{"compound": "vanadium(III) chloride", "space_group": "#148", "method": "vdW-DF3-opt2", "volume [Å3/atom]": 21.6, "experimental value": "volume = 22.62 Å³/atom (diffraction)"}
{"compound": "chalcopyrite copper gallium sulfide", "method": "vdW-DF3-opt2, under hydrostatic pressure", "bulk elastic modulus [GPa]": 81, "experimental value": "bulk modulus = 97 GPa (chalcopyrite)"}
{"compound": "rhombohedral BiFeO3", "space_group": "R3c", "method": "LAK", "volume [Å3/atom]": 13.1, "experimental value": "volume = 12.36 Å³/atom (296 K, diffraction)"}
{"compound": "B2 RuGa", "space_group": "Pm-3m", "method": "PBE+D3", "net magnetization [μB/atom]": 0.00}
{"compound": "monoclinic tungsten dioxide", "method": "PBE+U", "volume [Å3/atom]": 12.1, "experimental value": "volume = 11.09 Å³/atom (diffraction)"}
{"compound": "monoclinic copper germanium sulfide", "method": "HSEsol", "aggregate shear modulus [GPa]": 37.7, "polycrystalline Young's modulus E [GPa]": 98.5, "polycrystalline Poisson's ratio ν": 0.307, "single-crystal elastic constant C11 [GPa]": 146, "single-crystal elastic constant C12 [GPa]": 58.2, "single-crystal elastic constant C13 [GPa]": 50.0}
{"compound": "β-palladium hydride", "method": "DFT-LDA", "aggregate shear modulus [GPa]": 47.8, "polycrystalline Young's modulus E [GPa]": 134, "polycrystalline Poisson's ratio ν": 0.399, "single-crystal elastic constant C11 [GPa]": 260, "single-crystal elastic constant C12 [GPa]": 200, "single-crystal elastic constant C13 [GPa]": 200}
{"compound": "CaAlSiN3", "space_group": "Cc", "method": "BLYP", "cell parameter a [Å]": 9.959, "lattice constant b [Å]": 5.723, "c-axis lattice parameter [Å]": 5.109, "β angle [°]": 90.05}
{"compound": "BaHgSe2", "space_group": "#26", "method": "B3LYP", "volume [Å3/atom]": 33.9, "experimental value": "volume = 30.76 Å³/atom (153 K, diffraction)"}
{"compound": "Cs3Cu2I5", "space_group": "Pnma", "method": "rVV10", "volume [Å3/atom]": 41.8, "experimental value": "volume = 42.61 Å³/atom (diffraction)"}
{"compound": "TiAl3-type TaPd3", "method": "LAK", "cell parameter a [Å]": 3.964, "c-axis lattice parameter [Å]": 8.141, "experimental value": "a = 3.89 Å (TiAl3 type (DO22))"}
{"compound": "Tl6SI4", "space_group": "#128", "method": "rVV10", "calculated direct gap E_g^dir [eV]": 1.41, "experimental value": "band gap = 2.04 eV"}
{"compound": "bowieite (rhodium(III) sulfide)", "method": "r2SCANh", "cell parameter a [Å]": 8.483, "lattice constant b [Å]": 5.984, "c-axis lattice parameter [Å]": 6.149, "experimental value": "a = 8.462, b = 5.985, c = 6.138 Å (diffraction, on the paper's own axes)"}
{"compound": "siderite (iron carbonate)", "space_group": "#167", "method": "r2SCAN0", "formation enthalpy [eV atom⁻¹]": -1.73, "experimental value": "formation enthalpy = -740.57 kJ/mol (siderite, 298 K)"}
{"compound": "rhenium(VII) oxide", "space_group": "#19", "method": "revPBE", "remark": "it relaxed far from the starting structure", "calculated energy gap [eV]": 2.95}
{"compound": "orthorhombic yttrium orthoferrite", "system": "r2SCAN-D4 optimized structure", "method": "HSE06 hybrid DFT", "remark": "on the structure from r²SCAN+D4", "ε_∞": 4.96}
{"compound": "cadmium silicon phosphide chalcopyrite", "method": "PBE0", "bulk elastic modulus [GPa]": 84, "experimental value": "bulk modulus = 97 GPa (chalcopyrite)"}
{"compound": "lithium azide", "space_group": "#12", "method": "PBE0, Reuss's bound, as under hydrostatic pressure", "bulk elastic modulus [GPa]": 29, "experimental value": "bulk modulus = 19.1 GPa (equation of state)"}
{"compound": "Li2Mo2O5(SeO3)2", "space_group": "Pmn21", "method": "revPBE", "formation enthalpy [eV atom⁻¹]": -1.49}
{"compound": "LuNiC2", "space_group": "#38", "method": "B3LYP", "Debye temperature [K]": 480, "experimental value": "LuNiC2 (monoclinic CDW superstructure, Cm): Debye temperature = 500 K (single crystal, calorimetric, low temperature specific heat)"}
{"compound": "ScAu2", "space_group": "#139", "method": "PET-MAD (a learned potential that was trained on r2SCAN), at its own relaxed structure and not DFT's", "volume [Å3/atom]": 18.4}
{"compound": "Ti2CS MAX phase", "method": "revPBE", "cell parameter a [Å]": 3.220, "c-axis lattice parameter [Å]": 11.317, "experimental value": "a = 3.2, c = 11.2 Å (hexagonal)"}
{"compound": "BaGd2ZnO5", "space_group": "#62", "method": "PBE+D3", "cell parameter a [Å]": 12.457, "lattice constant b [Å]": 5.762, "c-axis lattice parameter [Å]": 7.147, "experimental value": "a = 12.497, b = 5.776, c = 7.16 Å (diffraction, on the paper's own axes)"}
{"compound": "Y2Mo4O15", "space_group": "#14", "method": "r2SCAN+rVV10", "cohesive energy E_coh [eV atom⁻¹]": 6.21}
{"compound": "Na2Ta4O11", "space_group": "#167", "method": "PBE+D3", "volume [Å3/atom]": 12.1, "experimental value": "volume = 11.92 Å³/atom (293 K, diffraction)"}
{"compound": "h-holmium manganite", "method": "DFT-LDA", "cell parameter a [Å]": 5.942, "c-axis lattice parameter [Å]": 11.304, "experimental value": "a = 6.136, c = 11.42 Å (hexagonal)"}
{"compound": "iridium disulfide", "space_group": "#62", "system": "geometry: r2SCAN", "method": "HSE06 with spin-orbit coupling", "calculated energy gap [eV]": 1.11, "experimental value": "optical gap = 0.9 eV (orthorhombic, polycrystal, p-type)"}
{"compound": "half-Heusler zirconium nickel tin", "method": "optB88-vdW", "calculated energy gap [eV]": 0.49, "experimental value": "band gap = 0.46 eV (activation of high-temperature resistivity)"}
{"compound": "neodymium hexaboride", "space_group": "#221", "method": "SCAN", "bulk elastic modulus [GPa]": 184, "experimental value": "bulk modulus = 205 GPa (200 K, from elastic constants)"}
{"compound": "Cs2HgSn3S8", "space_group": "#19", "method": "PBE+D3", "calculated energy gap [eV]": 1.57, "experimental value": "band gap = 2.72 eV (orthorhombic)"}
{"compound": "cubic FeV2O4", "method": "PBE+U", "net magnetization [μB/atom]": 0.00, "experimental value": "saturation moment per atom = 0.279 μB (spinel, 4.2 K)"}
{"compound": "rock-salt chromium nitride", "space_group": "#225", "method": "DFT (PBEsol)", "site-resolved spin magnetic moment of Cr [μ_B]": 1.87, "experimental value": "ordered moment = 2.4 μB (for Cr, in the orthorhombic phase below the Néel point, by neutron diffraction)"}